CsCl-type LaZn(110) surface in Pm-3m, cubic, 5.3 Å film | DFT-PBE | ⟨d_NN⟩: 3.077 Å | vertical distance between the film's topmost and bottommost nuclei: 2.874 Å | shortest interatomic distance d_min: 3.077 Å
4H-NbSe2 in P-6m2, sheet, 4 layers | DFT (LDA) | density of states within about 0.2 eV of the Fermi energy: 0.932 states/eV per atom
Ge1 Ni1 Pd1 Si1(001) surface in P21, monoclinic, 11.1 Å film | DFT-PBEsol | calculated E_g: 0.00 eV
B4 Cr1 Fe1 in P-6m2, hexagonal, Ni replacing Fe, 1 in 4 | DFT-r2SCAN | density of states within about 0.4 eV of the Fermi energy: 0.418 states/eV per atom
Al1 Re2 Sb1 Y2(010) surface in Amm2, orthorhombic, 4.2 Å film | PET-OMat-S (machine-learned potential) | E_surf: 1.46 J/m²
Al1 Sc3 in P63/mmc, hexagonal, Y replacing Sc, 8.33% Y | DFT-PBEsol | density of states within about 0.4 eV of the Fermi energy: 1.294 states/eV per atom
WTiSe2Te2 in P-6m2 | optB88-vdW | density of states within about 0.4 eV of the Fermi energy: 0.479 states/eV per atom
Au2 P3 in C2/m, monoclinic, As replacing P (3-fold site), 8.33% As | DFT-r2SCAN | lattice constant a: 5.899 Å | b: 14.49 Å | cell parameter along the c axis: 4.770 Å | average distance from the dopant site to its 3 nearest neighbors: 2.368 Å | per-atom volume change ΔV/V_0: 1.204 %
c-BN(110) surface, 5.1 Å film | DFT-r2SCAN | calculated lowest direct bandgap: 3.962 eV; vs experimental value: BN (hexagonal (h-BN), P63/mmc): smallest direct gap 6.4 eV (film, 300 K, photocurrent spectroscopy)
Si3 Sn1 in P-4m2, tetragonal, As replacing Sn, 1 in 8 | DFT-PBEsol | lattice constant a: 3.996 Å | cell parameter along the c axis: 5.726 Å | average distance from the dopant site to its 4 nearest neighbors: 2.442 Å | per-atom volume change ΔV/V_0: -1.672 %
C1 N3 Zr4(010) surface in C2/m, monoclinic, 4.9 Å film | SevenNet-0 (machine-learned potential) | E_surf: 2.53 J/m²
Nb1 O5 Ta1 in P1, triclinic | r2SCAN+D3(BJ)-ATM (remark: doubtful: it includes the strain energy of another functional's geometry) | mixing energy relative to Ta2O5 and Nb2O5 in the Cm structure: 5.134 meV/atom
Hf1 N3 Ti1 Zr1(11-20) surface in P3m1, trigonal, 6.3 Å film | DFT-r2SCAN | E_surf: 2.88 J/m²
Pt1 S1 Se5 Sn2, In replacing Sn (next to 1 S and 5 Se) in a sheet, 25% In | DFT-PBEsol | distance between the outermost atomic planes: 3.296 Å | average distance from the dopant site to its 6 nearest neighbors: 2.710 Å | ΔA_atom/A_atom: -0.896 %
Co1 Cu1 in P-6m2, hexagonal | DFT (LDA) | magnetic moment per atom: 0.68 μB/atom
Ti2CN in Pmmn, (010) surface, 6.4 Å film | DFT-PBEsol | density of states within about 0.2 eV of the Fermi energy: 0.297 states/eV per atom